{"compound": "SrRuZn", "space_group": "P-6m2, no. 187", "method": "mBEEF", "formation enthalpy [eV per atom]": 0.24}
{"compound": "ScZrRuCo", "space_group": "P4mm, no. 99", "system": "+1.2% (100) biaxial strain", "method": "optPBE-vdW", "atomic volume [Å³/atom]": 16.8}
{"compound": "YScAg4", "space_group": "C2/m, no. 12", "method": "r2SCAN meta-GGA", "length of lattice vector a [Å]": 9.730, "unit cell dimension b [Å]": 3.625, "c [Å]": 7.285, "mass density [g/cm3]": 7.859, "average distance from each atom to its closest neighbor [Å]": 2.920, "interaxial angle β in the conventional cell [degrees]": 111.6}
{"compound": "AgNCO", "space_group": "Cmcm, no. 63", "system": "+0.8% (010) biaxial strain", "method": "r2SCAN+D3(BJ)", "atomic volume [Å³/atom]": 14.8}
{"compound": "Sr2InO3H", "space_group": "I4mm, no. 107", "method": "GGA-PBEsol", "lowest zone-center optical phonon frequency (negative if imaginary) [cm⁻¹]": -74.27, "average ε∞": 4.197, "n∞ (orientational average)": 2.049, "refractive index difference ne − no": 0.017}
{"compound": "Nb2VMn3", "space_group": "P4/mmm, no. 123", "system": "+1% (110) biaxial strain", "method": "r2SCAN+rVV10", "atomic volume [Å³/atom]": 13.4}
{"compound": "YCo2BSi", "space_group": "I4mm", "method": "r2SCAN meta-GGA", "near-Fermi-level density of states (DOS, window half-width ≈ 0.2 eV) [states/eV per atom]": 0.408, "free-carrier plasma energy averaged over all directions [eV]": 4.681, "ab-plane unscreened plasma frequency [eV]": 3.804, "ωp ∥ c [eV]": 6.067, "orientation-averaged ρλ product [10⁻¹⁶ Ω m²]": 12.18, "product of resistivity and electron mean free path in the ab plane [10⁻¹⁶ Ω m²]": 18.00}
{"compound": "LiLaSn2O6", "space_group": "R3, no. 146", "method": "ωB97X", "calculated bandgap energy [eV]": 9.03}
{"compound": "Sr2ZnIn3", "space_group": "Cm", "method": "HSE06 hybrid DFT", "calculated bandgap energy [eV]": 0.00}
{"compound": "L12 MnPt3", "system": "+1% (111) biaxial strain", "method": "r2SCAN meta-GGA", "length of lattice vector a [Å]": 3.925, "mass density [g/cm3]": 17.58, "average distance from each atom to its closest neighbor [Å]": 2.759, "shortest bond length from Mn to its first coordination sphere [Å]": 2.759, "longest Mn–X distance (X = first-shell neighbor) [Å]": 2.792, "strain along the (111) plane normal [%]": -0.767, "expt.": "unstrained MnPt3 (cP4, Pm-3m): a = 3.9 Å"}
{"compound": "Ti3Cu", "space_group": "P4/mmm, no. 123", "method": "r2SCAN meta-GGA", "atomic volume [Å³/atom]": 15.7, "expt.": "volume = 15.53 Å³/atom (diffraction)"}
{"compound": "VAu", "space_group": "P4/nmm, no. 129", "method": "PBEsol+DMFT", "highest long-lived on-site d-electron moment in the paramagnetic (PM) phase [μB]": 0.775, "largest instantaneous d-shell magnetic moment [μB]": 2.073, "ratio of the quasiparticle effective mass to the band mass": 1.772}
{"compound": "KTlSr2Br6", "space_group": "R3", "method": "PET-MAD-S 1.6 (machine-learned potential)", "B0 [GPa]": 19}
{"compound": "CaCu5-type SrPt5", "system": "+2.4% (10-10) biaxial strain", "method": "HSEsol", "remark": "without LO-TO splitting", "highest optical phonon frequency at Γ [cm⁻¹]": 220}
{"compound": "CuHg2GaSe4", "space_group": "I-42m, no. 121", "method": "DFT-LDA", "calculated bandgap energy [eV]": 0.00}
{"compound": "VHfCN", "space_group": "I41md, no. 109", "method": "optB88-vdW", "near-Fermi-level density of states (DOS, window half-width ≈ 0.2 eV) [states/eV per atom]": 0.554}
{"compound": "PdNiF6", "space_group": "R-3, no. 148", "method": "PBEsol+DMFT", "highest long-lived on-site d-electron moment in the paramagnetic (PM) phase [μB]": 1.887, "largest instantaneous d-shell magnetic moment [μB]": 1.920}
{"compound": "CdN6", "space_group": "C2, no. 5", "system": "5 GPa", "method": "DD-r2SCANH", "calculated bandgap energy [eV]": 3.84}
{"compound": "MgRh2Zn", "space_group": "Fm-3m, no. 225", "method": "r2SCAN+SOC", "near-Fermi-level density of states (DOS, window half-width ≈ 0.2 eV) [states/eV per atom]": 0.627, "avg. Fermi velocity vF [10⁵ m/s]": 5.671}
{"compound": "SiBiTe3", "space_group": "R-3, no. 148", "method": "PBEsol+D3(BJ)", "formation enthalpy [eV per atom]": -0.13}
{"compound": "CaHOF", "space_group": "Pmn21, no. 31", "method": "r2SCAN meta-GGA", "static relative permittivity": 6.7}
{"compound": "Rb2ZrClI3Br2", "space_group": "Cm", "system": "+3% uniaxial strain along [001], other dimensions held", "method": "GGA-PBEsol", "lowest zone-center optical phonon frequency (negative if imaginary) [cm⁻¹]": 15.98, "average ε∞": 3.828, "n∞ (orientational average)": 1.957}
{"compound": "AgCuIn2Se4", "space_group": "I-4, no. 82", "method": "DFT-LDA", "formation enthalpy [eV per atom]": -0.39}
{"compound": "scheelite-type HfGeO4", "system": "-1.2% [100] uniaxial strain", "method": "r2SCAN meta-GGA", "lowest zone-center optical phonon frequency (negative if imaginary) [cm⁻¹]": 142.9, "average ε∞": 4.330, "n∞ (orientational average)": 2.081}